We ran r2SCAN meta-GGA on sodium carbide in No. 71 and found that its atomic volume is 18.1 Å3/atom. In experiments on Na2C2 (Immm), the volume is 18.05 Å³/atom (diffraction).
When NiFe2TcO6 in R32 is calculated with r2SCAN+U, the max. atomic moment is 3.89 μ_B, the saturation magnetization is 0.23 T and the magnetic energy difference ΔE = E_other − E_FM (lowest-energy other order) is -211 meV per magnetic atom.
We ran r2SCAN meta-GGA on Be2SiON2 in No. 26 and found that its mass density is 3.17 g cm⁻³, its decomposition energy (negative if stable) is 27 meV per atom and its cohesive energy is 6.01 eV atom⁻¹.
When CaMnF4 in No. 140 is calculated with a study of an altermagnet's splitting in HSE06 (with r2SCAN+U's k-mesh correction), the average altermagnetic spin splitting (HSE06) is 0.034 eV.
We ran r2SCAN meta-GGA on KCuHfSe3 in No. 11 and found that its atomic volume is 24.9 Å3/atom.
When OsRhBeSi in No. 139 is calculated with r2SCAN meta-GGA, the modulus of elasticity in shear is 136 GPa and the Young's modulus E is 349 GPa.
We ran r2SCAN meta-GGA on Li5NiO4 in No. 12 and found that its net magnetic moment μ is 0.00 μ_B/atom.
When KRa2CuO4 in No. 139 is calculated with r2SCAN meta-GGA, the formation energy per atom is -1.89 eV atom⁻¹.
When LiMnSe2 in No. 187 is calculated with r2SCAN meta-GGA, the formation energy per atom is -0.89 eV atom⁻¹.
When iron(II) oxide in No. 38 is calculated with r2SCAN+U, the mass density is 3.39 g cm⁻³ and the decomposition energy (negative if stable) is 190 meV per atom. Experimentally, FeO (wüstite, NaCl type, Fm-3m) has a density of 5.7 g/cm³ (iron-deficient Fe1-xO).
When K2WBr6 in No. 87 is calculated with r2SCAN+U, the max. atomic moment is 1.41 μ_B, the saturation magnetization is 0.00 T and the magnetic energy difference ΔE = E_other − E_FM (lowest-energy other order) is -3 meV per magnetic atom.
When ordered Sr0.5Ca0.5O2 in No. 88 is calculated with HSE06 hybrid DFT, the atomic volume is 13.8 Å3/atom.
We ran r2SCAN+rVV10 on RbTl4Cl5 in No. 83 and found that its formation energy per atom is -1.43 eV atom⁻¹.
When CuHg2AsSe4 in No. 36 is calculated with r2SCAN+rVV10, the net magnetic moment μ is 0.00 μ_B/atom.
We ran r2SCAN meta-GGA on Cs2Ga2GeAs4 in No. 46 and found that its mass density is 4.80 g cm⁻³ and its cohesive energy is 2.99 eV atom⁻¹.
We ran r2SCAN meta-GGA on K2Ag2F5 in No. 31 and found that its formation energy per atom is -1.99 eV atom⁻¹.
We ran r2SCAN meta-GGA on TiFeCo3Ge2 in No. 160 and found that its max. atomic moment is 3.05 μ_B, its saturation magnetization is 0.65 T, its absolute value of the spin polarization at E_F is 100 % and its magnetic energy difference ΔE = E_other − E_FM (lowest-energy other order) is 13 meV per magnetic atom.
We ran r2SCAN meta-GGA on Cs2BaBr4 in I-42d and found that its mass density is 4.31 g cm⁻³, its decomposition energy (negative if stable) is 26 meV per atom and its cohesive energy is 3.48 eV atom⁻¹. When Cs2BaBr4 (phase not stated) is measured, the density is 4.4 g/cm³ (Eu-doped).
When Cs2Li2TiSe4 in P42/mcm is calculated with r2SCAN+rVV10, the net magnetic moment μ is 0.00 μ_B/atom.
We ran r2SCAN+U on MnSnO4 in No. 65 and found that its max. atomic moment is 2.65 μ_B, its saturation magnetization is 0.00 T and its magnetic energy difference ΔE = E_other − E_FM (lowest-energy other order) is -3.7 meV per magnetic atom.
We ran r2SCAN meta-GGA on YMg2Ga in No. 63 and found that its formation energy per atom is -0.37 eV atom⁻¹.
When PbHgOCl2 in Pmma is calculated with HSE06 hybrid DFT, the atomic volume is 22.9 Å3/atom.
We ran r2SCAN+rVV10 on Na2ZnSiS4 in Pmn21 and found that its mass density is 2.49 g cm⁻³ and its cohesive energy is 3.71 eV atom⁻¹.
When Mo2CrB6 in No. 191 is calculated with r2SCAN meta-GGA, the max. atomic moment is 2.22 μ_B, the saturation magnetization is 0.00 T, the absolute value of the spin polarization at E_F is 0.0 % and the magnetic energy difference ΔE = E_other − E_FM (lowest-energy other order) is -3 meV per magnetic atom.